According to non-SCC DFTB+LJ (tight binding), the (10-10) surface of w-BN in P63mc (13.3 Å film) has a computed band gap of 4.31 eV. Experiment gives bulk BN (phase not stated) a band gap of 6.4 eV (300 K, indirect).

According to PBE+D3(BJ), a substitutional Br impurity at the Se site (Br_Se) in ordered InTe0.5Se0.25S0.25 in #156 (1 out of 4) (remark: doubtful) has a net spin moment of the cell of 0.096 μB and a largest spin moment on one atom of 0.004 μB.

At the SevenNet-0 (machine-learned potential) level, ordered PdGe0.5Si0.5 in #31 (remark: without LO-TO splitting) shows a highest zone-center phonon frequency of 318 cm-1.

According to GGA-PBE, a (0 0 1) slab of β-La (10.2 Å slab) has a density of states within about 0.2 eV of the Fermi level of 1.976 states/eV per atom.

According to GGA-PBEsol, a (1 0 0) slab of NbSiAs in #129 (5.2 Å slab) has a density of states within about 0.2 eV of the Fermi level of 0.825 states/eV per atom.

According to r²SCAN+D3(BJ), a sheet of Sb6SSe4Te4 in Cm (1 layer) has a mean electron effective mass of 0.14 m_e.

According to r²SCAN+rVV10, a (001)-oriented slab of Cu (about 14 Å thick, with ruthenium in place of the outermost copper) (remark: doubtful) has a density of states within about 0.2 eV of the Fermi level of 0.719 states/eV per atom.

According to GGA-PBE, a (11-20) slab of 2H-SiC in #186 (H-terminated 6.2 Å slab) has an electron affinity of 1.89 eV.

At the r²SCAN+SOC level, a (11-20) slab of Ag3In in #187 (6.1 Å slab) shows a work function of 4.18 eV.

According to GGA-PBEsol, IrCo6 in #148 has a formation energy of 0.04 eV/atom.

According to DFT-LDA, a neutral Al vacancy (site 2 of 2) in ScGa3Al2N6 in P3m1 (36-atom cell) has a mean outward shift of the defect site's first shell of neighbours of 0.275 Å and a largest shift of a host atom of 0.329 Å.

At the GGA-PBEsol level, a neutral Ta-site vacancy (V_Ta) in TiTaSi2 in #187 (36-atom supercell, elemental reference states) (remark: doubtful) shows a formation energy of 2.08 eV.

According to PET-OMAD-S (machine-learned potential), a (1 1 0) slab of chalcopyrite CdSiAs2 in #122 (4.2 Å slab) has a surface energy of 0.54 J/m2.

At the r²SCAN+D4 level, the (100) surface of Al5P2As3 in I-4m2 (4.0 Å film) shows an ionization energy of 5.91 eV.

According to r2SCAN meta-GGA, Ga3AsSb2 in #44 (remark: doubtful: it includes the strain energy of another functional's geometry) has a formation energy of -0.28 eV/atom.

According to GGA-PBE, neutral antisite Si on the Ge sublattice (Si_Ge) (4-fold site) in ordered Ge1.5Si1.5N4 in #44 (28-atom supercell, elemental reference states) has a formation energy of -1.85 eV.

According to revPBE, a (1 1 1) slab of CaCl2 in #225 (7.6 Å slab) has a computed band gap of 5.47 eV. In experiments on bulk CaCl2 (Pnnm), the band gap is 10.5 eV (single crystal, XPS and quantum yield).

According to SevenNet-0 (machine-learned potential), a (11-20) slab of ZrMoN2 in #187 (7.3 Å slab) has a surface energy of 0.53 J/m2.

According to DFT-LDA, a (1 0 0) slab of ordered W0.8Mo0.2 in #12 (19.3 Å slab) (remark: doubtful: it includes the strain energy of another functional's geometry) has a surface energy of 4.14 J/m2.

At the BLYP level, a (1 0 0) slab of GaNbO4 in #119 (7.6 Å slab) shows a computed band gap of 2.93 eV.

According to GGA-PBEsol, the (11-20) surface of HfZrCO in R3m (4.9 Å film) has a surface energy of 2.85 J/m2.

According to GGA-PBE, Al2In2BP5 in #8 has a volume of 20.7 Å³/atom.

At the PET-OMat-S+D3(BJ) (machine-learned potential) level, a neutral N-site vacancy (V_N) (next to 1 Al and 5 Sc) in ordered Sc0.8Al0.2N in #12 (30-atom supercell, elemental reference states) shows a formation energy of 3.84 eV.

According to GGA-PBEsol, Nb2O5 in #8 has a volume of 12.7 Å³/atom. Measurements on Nb2O5 (C2/c) find a volume of 11.91 Å³/atom (diffraction).